compound, space group, system, method, remark, work function [eV], observed
Mo2W3Ge2Si8, C2/m, "(001) surface plane, 11.4 Å thick film", LDA, -, 4.35, -
SnGe3, Pmm2, "(010) surface, 13.7 Å film, hydrogen-capped", PBEsol, -, 4.26, -
AgCa5, P4/mmm, "(110) surface plane, 8.0 Å thick film", PBEsol, -, 2.83, -
AsSeCl, -, "neutral As vacancy in a sheet, simulation box of 36 atoms", PBEsol, doubtful, 5.63, -
Sn2InPd2Au, P-3m1, "(10-10) surface plane, 7.9 Å thick film", PBEsol, -, 4.52, -
TaS2, -, two-dimensional (2D) nanosheet, r2SCAN, doubtful: the cell's symmetry or starting geometry may have kept it from a lower structure, 6.06, -
Mg3RhAg2, P4/mmm, "(110) surface, 11.2 Å film", MS1, -, 4.03, -
Co5Te6, R-3, "(10-11) surface plane, 5.4 Å thick film", HSE06, -, 4.78, -
NiMoB2, -, "(001) slab, around 13 Å in thickness, indices relative to the ordered structure's axes, outermost Ni exchanged for Pt", HSE12, -, 5.17, -
Pd2Pt5Mg, I4/mmm, "(100) surface plane, 9.7 Å thick film", HSE06, -, 5.20, -
V3C, -, "(100) slab, thickness ~8 Å, Nb replacing the outermost V atoms", GAM, -, 4.35, -
B2 TcV, -, "(110) surface plane, 6.3 Å thick film", r2SCAN+SOC, -, 4.82, -
Sn3IrLa, I4mm, "(100) surface plane, 9.5 Å thick film", optB88-vdW, -, 4.17, -
Nb3SiN, Cmcm, "(110) surface, 12.5 Å film", HSE06, -, 3.71, -
3C-IrSrO3, -, "(001) surface plane, 8.3 Å thick film", LDA, -, 5.38, "IrSrO3 (orthorhombic perovskite, Pnma): work function = 5.3 eV (film, XPS secondary electron cut-off)"
NiRhF6, P312, "(11-20) surface, 9.5 Å film", PBEsol, -, 7.86, -
Mg2YIn3, Cmmm, "(100) surface, 9.0 Å film", PBEsol, -, 3.86, -
Ni2MoTi3, P4/mmm, "(110) surface plane, 4.4 Å thick film", PBEsol, -, 4.26, -
Pt2BaSb2, C2/m, "(110) surface plane, 14.3 Å thick film", r2SCAN+rVV10+SOC, -, 3.85, -
In2TaTi3, P4/mmm, "(110) surface plane, 7.0 Å thick film", WC, -, 4.35, -
Ti2VSn, P4/mmm, "(110) surface, 11.7 Å film", PBEsol, -, 4.53, -
InAgAuY, F-43m, "(110) surface plane, 9.7 Å thick film", TM, -, 3.88, -
BaSr2Pd2, Cmc21, "(100) surface, 8.9 Å film", HSE06, -, 2.49, -
InPt2Sr2, C2/c, "(100) surface plane, 14.9 Å thick film", AM05, -, 1.88, -